Calculated properties

Calculations on MnNiF4 (Cmmm, No. 65) ((001) biaxial strain, ε = +2%) with revPBE yield a net magnetization of 0.50 Bohr magnetons per atom.

With LDA+U, we obtain for TiTaO4 (Cmmm, No. 65) (under 10 GPa pressure) a net magnetization of 0.08 Bohr magnetons per atom.

Calculations on RuCo (R-3m) (on the lattice of RuIr) with PBEsol yield a net magnetization of 0.81 Bohr magnetons per atom.

Calculations on CuCrTe2 (P-4m2, No. 115) with r2SCAN+rVV10 yield a net magnetization of 0.75 Bohr magnetons per atom.

With AM05, we obtain for Cs2LiFeF6 (P-3m1, No. 164) (at the lattice parameters of Rb2LiFeF6) a net magnetization of 0.50 Bohr magnetons per atom.

Calculations on Ba2RuNbO6 (P4/mmm, No. 123) (uniaxial strain ε = +1% along [110]) with WC yield a net magnetization of 0.10 Bohr magnetons per atom.

With PBE, we obtain for Pb2RuNbO6 (P4/mmm, No. 123) (+2% biaxial strain in (001), no Poisson relaxation) a net magnetization of 0.11 Bohr magnetons per atom.

Calculations on RhCo2Ni (Pmm2) (-1.2% uniaxial strain along [010]) with PBE yield a net magnetization of 1.21 Bohr magnetons per atom.

Calculations on CoNiZnSn (P4mm, No. 99) ((001) biaxial strain, ε = -2.4%) with PBEsol yield a net magnetization of 0.16 Bohr magnetons per atom.

Calculations on Li3Ni2SbO6 (C2/m, No. 12) (at the lattice parameters of Li3Zn2SbO6) with AM05 yield a net magnetization of 0.33 Bohr magnetons per atom.

Calculations on rhombohedral dichromium trisulfide with PW91 yield a net magnetization of 0.00 Bohr magnetons per atom.

Calculations on rutile nickel difluoride with WC yield a net magnetization of 0.00 Bohr magnetons per atom.

Calculations on LiBa2Mn3O6 (Fmmm) with r2SCAN yield a net magnetization of 0.83 Bohr magnetons per atom.

In the lab, La5Re3CoO16 (P-1) shows a saturation moment per atom of 0.052 μB (powder, in a saturating field, 2 K, SQUID magnetization at 5 T). Calculations on La5Re3CoO16 (P-1, No. 2) with PBE+U yield a net magnetization of 0.04 Bohr magnetons per atom.

In the lab, RuMnCoSi (alloy, Fm-3m) shows a saturation moment per atom of 0.98 μB (3 K, vibrating sample magnetometry). With PBE, we obtain for RuMnCoSi (F-43m, No. 216) a net magnetization of 1.00 Bohr magnetons per atom.

In the lab, Y2Mn2O7 (Fd-3m) shows a saturation moment per atom of 0.4818 μB (powder, 5 K, magnetization versus field). Calculations on pyrochlore Y2Mn2O7 with r2SCAN yield a net magnetization of 0.55 Bohr magnetons per atom.

Calculations on KBiRu2O6 (Imm2, No. 44) with PBEsol yield a net magnetization of 0.28 Bohr magnetons per atom.

Calculations on Fe2HfO4 (Fd-3m) with LDA yield a net magnetization of 1.14 Bohr magnetons per atom.

Calculations on Sr2TiRuO6 (P4/mmm, No. 123) ((001) biaxial strain, ε = +2.4%) with PBEsol (remark: doubtful) yield a net magnetization of 0.03 Bohr magnetons per atom.

With WC, we obtain for a 2D form of vanadium(IV) selenide (remark: doubtful) a net magnetization of 0.09 Bohr magnetons per atom.

With PBE, we obtain for Ni2Ga3Ge (Fd-3m) a net magnetization of 0.00 Bohr magnetons per atom.

In the lab, BaRuO3 (Pm-3m) shows a saturation moment per atom of 0.16 μB (3C cubic perovskite). With PBE, we obtain for 3C-barium ruthenium trioxide (remark: doubtful) a net magnetization of 0.38 Bohr magnetons per atom.

As measured, Ni0.75Pd0.25 (alloy, Fm-3m) has a saturation moment per atom of 0.59 μB. Calculations on PdNi3 (Cmmm) with revTPSS yield a net magnetization of 0.59 Bohr magnetons per atom.

Calculations on PbCaFeTaO6 (F-43m, No. 216) with RPBE yield a net magnetization of 0.50 Bohr magnetons per atom.

Calculations on CoNiB (Ima2, No. 46) with r2SCAN yield a net magnetization of 0.49 Bohr magnetons per atom.

With PBE, we obtain for CoNiO3 (R-3, No. 148) ((0001) biaxial strain, ε = -4.5%) a net magnetization of 0.20 Bohr magnetons per atom.

With PBE, we obtain for Fe3CoNi2 (C2/m, No. 12) a net magnetization of 1.76 Bohr magnetons per atom.

With r2SCAN+rVV10, we obtain for FeRhPtAl (Pmmm) (at 1.5 GPa) a net magnetization of 0.98 Bohr magnetons per atom.

With PBE+U, we obtain for La2FeVO6 (P4/mmm, No. 123) a net magnetization of 0.67 Bohr magnetons per atom.

Calculations on Mn2P2S3Se3 (Cm) with PBE0 yield a net magnetization of 0.00 Bohr magnetons per atom.

Calculations on V2SbTe (P-6m2, No. 187) (at the lattice parameters of Cr2SbTe) with r2SCAN yield a net magnetization of 1.16 Bohr magnetons per atom.

Calculations on a 2D form of vanadium(IV) sulfide (uniaxial ΔL/L_0 = +1.5% along the in-plane direction orthogonal to a shortest lattice vector) with RPBE yield a net magnetization of 0.32 Bohr magnetons per atom.